First-principles data

tetragonal CdSiP2 (space group I-42d), uniaxial strain ε = +2.4% along [110]; GGA-PBEsol; calculated band gap: 1.08 eV [observed: unstrained CdSiP2 (chalcopyrite, I-42d): band gap = 2.2 eV (0 K)]
hexagonal ScS (space group P-6m2), keeping the ScSe lattice; MS-B86bl; calculated band gap: 0.00 eV [observed: unstrained ScS (Fm-3m): band gap = 0 eV (metallic, no gap)]
stannite Cu2CdSiTe4 (space group I-42m); sX-LDA; calculated band gap: 1.29 eV
monoclinic Cs2KRbPt2C4 (space group Cm); GGA-PBEsol; calculated band gap: 1.16 eV
Mg3SOSe (space group Cc); mBJ; calculated band gap: 3.32 eV
tetragonal Ba2Al7Sn (space group P-4m2); HSE06; calculated band gap: 0.00 eV
orthorhombic MgZn3O4 (space group Cmmm), uniaxial strain ε = -0.8% along [100]; HSE06; calculated band gap: 3.17 eV [observed: Mg0.25Zn0.75O (alloy, wurtzite, P63mc): band gap = 3.8 eV (film, 300 K, optical absorption)]
orthorhombic PtSiS (space group Pca21); LDA; calculated band gap: 1.09 eV
LaInSiSn (space group Pmmm); HSE06; calculated band gap: 0.00 eV
trigonal Mg6Pd2Ga (space group P-3m1); HISS; calculated band gap: 0.00 eV
orthorhombic MgSeO4 (space group Pmn21); CAM-B3LYP; calculated band gap: 8.68 eV
MgIn2SnAs4 (space group I-42m), +0.5% biaxial strain in the (001) plane; GW (G₀W₀@HSE06); calculated band gap: 0.99 eV
Lu4N2O3 (space group C2/m); HLE17; calculated band gap: 2.78 eV
orthorhombic As2S3 (space group Pmn21); r²SCAN0; calculated band gap: 3.56 eV [observed: As2S3 (phase not stated): band gap = 2.44 eV]
monoclinic Zr2C (space group C2/m); HSE06; calculated band gap: 0.00 eV
hexagonal Nb5Zn (space group P-62m); r²SCAN; calculated band gap: 0.00 eV
rhombohedral ZnS (space group R3m), ε_biax = +4.5% in the (0001) plane, all other strains zero; r²SCAN; calculated band gap: 2.25 eV [observed: unstrained ZnS (sphalerite, F-43m): band gap = 3.7 eV (0 K)]
cubic Nb4Rh4Sn3Sb (space group P-43m), -1% (111) biaxial strain; HSE06; calculated band gap: 0.00 eV
trigonal CsRbLiRhBr6 (space group P3m1), +3% (11-20) biaxial strain; WC; calculated band gap: 1.41 eV
trigonal RbTlS (space group P3m1); LDA; calculated band gap: 1.47 eV
In3GaAl2N6 (space group P3m1), -2.4% biaxial strain in the (0001) plane; optPBE-vdW; calculated band gap: 0.27 eV
tetragonal NaGaO2 (space group I-42d), -3% (100) biaxial strain; RS-DDH; calculated band gap: 6.03 eV
NbO (space group Pm-3m), +3% biaxial strain in the (110) plane; r²SCAN; calculated band gap: 0.00 eV [observed: unstrained NbO (Pm-3m): band gap = 0 eV (a metal, no gap)]
orthorhombic GeGa2O4 (space group Ama2), -1% (010) biaxial strain; HSE12; calculated band gap: 5.08 eV